Calculated properties

| Compound | Space group | Case | measured | Functional | Remark | Result |
|---|---|---|---|---|---|---|
| MgCaO₂ | Pmmn | biaxial ε_∥ = +1.6%, (001) plane | - | DFT (r2SCAN) | - | longest center-to-vertex distance in the Ca coordination polyhedron 2.393 Å; out-of-plane strain normal to (001) -0.748 % |
| NbTaO₂Br₄I₂ | Cm | - | - | rVV10 | - | hole effective mass m_h* harmonically averaged over directions 1.441 m_e; maximum zone-centre vibrational frequency of the computational cell 424.7 1/cm |
| InY₂Mg | Fm3̄m | - | - | DFT-LDA | - | lowest optical phonon frequency at Γ (imaginary shown as negative) 130.9 1/cm |
| W₂GeP | P4mm | - | - | hybrid DFT (HSE06) | - | formation energy from the elements -0.1 eV atom⁻¹ |
| Ti₂CaSrO₆ | Imm2 | - | - | rigid-ion Morse (force field) | without LO-TO splitting | highest-frequency Γ mode without LO–TO splitting 880 1/cm |
| Bi₂CdK₄ | R3̄m | - | - | DFT (r2SCAN) | doubtful: it includes the strain energy of another functional's geometry | formation energy from the elements -0.5 eV atom⁻¹ |
| MgCa₂PAs | Cmc2₁ | biaxial ε_∥ = +0.8%, (010) plane | - | DFT (PBEsol) | - | total energy per atom referenced to zero strain 0.933 meV/atom; average in-plane stress (σ_xx + σ_yy)/2 (tensile > 0) 0.775 GPa |
| Cs₄TeHI | I4mm | - | - | DD-PBE0 | - | computed E_g 3.8 eV |
| PbGe₂Si₅ | I4̄2m | - | - | DFT (r2SCAN) | without LO-TO splitting | highest-frequency Γ mode without LO–TO splitting 485 1/cm |
| NiCoAs | P4/nmm | - | - | HSE03 | - | computed E_g 0.0 eV |
| Hg4SSe2Te | P4/mmm | - | - | PET-OMat-S (machine-learned potential) | - | volume 25 A^3/atom |
| YSI | R3̄m | - | - | optB86b-vdW | - | computed min. direct gap 2.640 eV |
| ordered Mg₀.₂₅Zn₀.₇₅S | P4̄3m | biaxial ε_∥ = -3%, (001) plane | Mg0.25Zn0.75S (alloy, P63mc): band gap 3.95 eV (film, 300 K, optical transmission) | GW (G0W0@r2SCAN) | - | computed E_g 3.9 eV |
| SnMoZr₆ | Pm3̄ | - | - | r2SCAN+SOC | - | electronic density of states near the Fermi level (within about 0.2 eV) 1.557 states/eV per atom |
| TiNbNi8Ga2 | P-1 | - | - | DFT-LDA | - | computed E_g 0.0 eV |
| ZnMg₃Ge₄O₁₂ | C2 | - | - | DFT-LDA | doubtful: it includes the strain energy of another functional's geometry | formation energy from the elements -2.3 eV atom⁻¹ |
| α-PbO2-type SnO2 | Pbcn | - | SnO2 (P42/mnm): volume 11.97 Å³/atom (diffraction) | MACE-MPA-0 (machine-learned potential) | - | volume 12 A^3/atom |
| AlAuSSe | I2₁2₁2₁ | - | - | DFT (PBEsol) | - | lowest optical phonon frequency at Γ (imaginary shown as negative) -38.02 1/cm |
| CaSrNH | R3m | - | - | PBEsol+D3(BJ) | - | volume 17 A^3/atom |
| SnCa₄N₄ | P1̄ | - | - | DFT (PBEsol) | - | lowest optical phonon frequency at Γ (imaginary shown as negative) 96.12 1/cm |
| 2H-Si₀.₅Ge₀.₅ | - | at a pressure of 2 GPa | - | rSCAN | - | volume 21 A^3/atom |
| Al₂Na₂Po₃Te | Fmm2 | - | - | PET-MAD-S 1.6 (machine-learned potential) | - | G_VRH 8.73 GPa; VRH Young's modulus 23.29 GPa; maximum zone-centre vibrational frequency of the computational cell 331.5 1/cm; ΔE_mix vs. I4/mcm NaAlPo₂ and I4/mcm NaAlTe₂ 5.433 meV/atom; VRH Poisson's ratio 0.334; polycrystalline longitudinal elastic wave velocity v_l 2.489 km/s |
| GaMn₂Ti | Fm3̄m | - | - | OFR2 | doubtful | formation energy from the elements -0.3 eV atom⁻¹ |
| PtSi | P4/nmm | - | PtSi (Pnma): volume 14.79 Å³/atom (diffraction) | DFT (PBEsol) | - | volume 14 A^3/atom |